Measurements on unstrained V2O5 (P21/m) find a highest zone-centre phonon of 1017 cm⁻¹ (powder, Raman spectroscopy). With rVV10, we obtain for beta-divanadium pentoxide (space group P2_1/m) ((001) biaxial strain, ε = -2.4%) (remark: without LO-TO splitting) a top optical phonon of 1051 cm⁻¹.
With PET-OMat-S (machine-learned potential), we obtain for D019 MoIr3 ((0001) biaxial strain, ε = +1.5%) (remark: without LO-TO splitting) a top optical phonon of 209 cm⁻¹.